DFT results

At the DFT-r2SCAN level, Cd₃Hg₂SSe₄ [No. 160] (remark: without LO-TO splitting) shows a maximum zone-center phonon frequency (no LO-TO splitting) of 271 cm^-1. According to DFT (LDA), In3Ga3Sb2P4 [Cm] (remark: doubtful: it includes the strain energy of another functional's geometry) has a formation enthalpy of -0.17 eV per atom. Measurements on CeScSi (P-1) find an ordered moment of 1.51 μB (for Ce, 1.5 K, neutron powder diffraction). According to DFT-HSE06, CeScSi [No. 139] has an average DOS within approximately ±0.2 eV of the Fermi level of 0.319 states/eV per atom, a spin polarization around the Fermi energy of 59.71 % and a maximum spin magnetic moment on a single atom of 1.242 μ_B. At the PET-OMAD-S (machine-learned potential) level, In2SnPb [I-4m2] (-1% uniaxial strain along [010]) (remark: doubtful: it relaxed to a cell whose proportions differ from the given one's by over 8%; without LO-TO splitting) shows a maximum zone-center phonon frequency (no LO-TO splitting) of 92 cm^-1. According to DFT (LDA), ZrTa₂AlC₂ [No. 194] has an average DOS within approximately ±0.4 eV of the Fermi level of 0.286 states/eV per atom. At the DFT-r2SCAN level, Cr₃MoRu₂ [No. 166] shows a formation enthalpy of 0.28 eV per atom. At the DFT-r2SCAN level, Sn₄SiGe₃ [No. 8] (ε_[001] = -0.5%, uniaxial) shows a longest center-to-vertex distance in the Sn coordination polyhedron of 2.847 Å and an average lateral strain of 0.104 %. When MgSiO3 (Pbca) at ambient pressure is measured, the volume is 10.42 Å³/atom (diffraction). According to PET-MAD-S 1.6 (machine-learned potential), high-pressure clinoenstatite (MgSiO3) [C2/c] (at 4 GPa) has a volume per atom of 9.8 A^3/atom. According to DFT-HSE06, In₂AlNAs₂ [No. 119] has a formation enthalpy of -0.16 eV per atom. According to DFT-PBEsol, Gd3ScO [Pm-3m] (at 6 GPa) (remark: not the ground state; without LO-TO splitting) has a maximum zone-center phonon frequency (no LO-TO splitting) of 385 cm^-1. At the evGW0@r2SCAN level, V₄I₅Br₃ [No. 8] (remark: not the ground state) shows a theoretical band gap E_g of 3.70 eV. At the DFT-HSE06 level, W4Pd [Fmmm] shows a formation enthalpy of 0.08 eV per atom. At the DFT-PBEsol level, Ga2AlPAs2 [P3m1] (remark: doubtful) shows a total (electronic + ionic) dielectric constant of 13.7. According to EAM (force field), W₃CuAl₂ [No. 10] (remark: without LO-TO splitting) has a maximum zone-center phonon frequency (no LO-TO splitting) of 286 cm^-1. At the HISS level, LaAu₂Ge₂ [No. 139] shows an average DOS within approximately ±0.2 eV of the Fermi level of 0.197 states/eV per atom. At the DFT-HSE06 level, CuPtAl₂ [No. 47] shows a volume per atom of 13.8 A^3/atom.